Formula & Space group & Case & Theory & Remark & Result & measured \\
\hline
monoclinic HfS3 (hafnium trisulfide) & No. 11 & uniaxial [100] strain of +3%, laterally clamped & DD-RSH-CAM & - & theoretical minimum direct band gap 2.262 eV & HfS3 (monoclinic ZrSe3-type, P21/m): smallest direct gap = 2.3 eV (nanostructure, UV-vis-NIR absorption) \\
Ba2ZrTiN4 & I-4 & - & DFT (PBEsol) & - & bulk elastic modulus 93 GPa & - \\
orthorhombic Ge2Si2TaV & No. 38 & - & r2SCAN meta-GGA & - & electronic density of states near the Fermi level (within about 0.2 eV) 0.340 states/eV per atom; unscreened plasma energy averaged over polarisation directions 5.218 eV; directionally averaged resistivity–mean free path product 12.73 10⁻¹⁶ Ω m² & - \\
rhombohedral BiInS3 (bismuth indium sulfide) & No. 148 & - & MACE-MPA-0 (machine-learned potential) & - & stiffness matrix element C44 19.35 GPa; max. Γ phonon freq. (computed cell) 285.7 cm-1; Poisson's ratio (Voigt–Reuss–Hill average) 0.373; polycrystalline longitudinal sound velocity 3.946 km/s; polycrystalline transverse sound velocity 1.776 km/s; Debye temperature from elastic wave velocities 203.4 K & - \\
tetragonal CoPt4Ni intermetallic & No. 123 & +2.25% uniaxial deformation along [100] & DFT-LDA & - & theoretical band gap 0.00 eV & - \\
trigonal RbCu3Se2 (rubidium copper selenide) & No. 164 & - & GW (G₀W₀@r2SCAN) & - & theoretical minimum direct band gap 2.078 eV & - \\
monoclinic LuO7Si2Y & No. 5 & - & HSE06 hybrid DFT & doubtful & direction-averaged hole mass mh (harmonic mean) 2.458 m₀ & - \\
HfAu4 & I4/m & +1% uniaxial strain along [001] & HISS & without LO-TO splitting & top zone-centre optical mode 142 cm-1 & - \\
rhombohedral ILiMgSe & No. 160 & - & PET-OMat-S (machine-learned potential) & - & heat of formation -1.25 eV atom⁻¹ & - \\
triclinic Cd2S5SeZn4 & No. 1 & +2% uniaxial deformation along [001] & r2SCAN meta-GGA & - & low-frequency dielectric constant 9.2 & - \\
stannite Cu2CdGeSe4 & I-42m & +1.6% uniaxial strain along [100] & r2SCAN meta-GGA & - & lowest ω_opt(Γ) (< 0 if imaginary) 45.82 cm-1 & - \\
rhombohedral SrAuO2 (strontium gold oxide) & No. 166 & - & SevenNet-0 (machine-learned potential) & - & max. Γ phonon freq. (computed cell) 564.3 cm-1 & - \\
eta-AuSn4 & Ccce & +1.6% uniaxial strain along [001] & r2SCAN meta-GGA & - & lowest ω_opt(Γ) (< 0 if imaginary) 30.42 cm-1 & - \\
rhombohedral Sc5Y3N8 (scandium yttrium nitride) & No. 166 & - & r2SCAN meta-GGA & - & theoretical minimum direct band gap 1.103 eV & - \\
orthorhombic YNiGe2 (yttrium nickel germanide) & No. 38 & - & DFT (PBEsol) & - & volume 19.7 Å³ per atom & - \\
trigonal Ba3Hf2ZrO9 (barium hafnium zirconium oxide) & No. 164 & - & DFT-LDA & doubtful: it includes the strain energy of another functional's geometry & heat of formation -3.78 eV atom⁻¹ & - \\